Simulation summary

1. ordered GdGa₀.₈₇₅Al₀.₁₂₅O₃ (P-1): DFT (r2SCAN) (remark: the magnetic order is undecided) largest atomic magnetic moment 6.86 μB, J_s 0.00 T, energy advantage of parallel spin alignment over the best alternative arrangement -2 meV per magnetic atom
2. tetragonal strontium nickel tungstate: r²SCAN+U largest atomic magnetic moment 1.71 μB, J_s 0.00 T, energy advantage of parallel spin alignment over the best alternative arrangement -13 meV per magnetic atom; vs measured: ordered moment 1.9 μB (tetragonal B-site ordered double perovskite, for Ni, 1.5 K, neutron powder diffraction)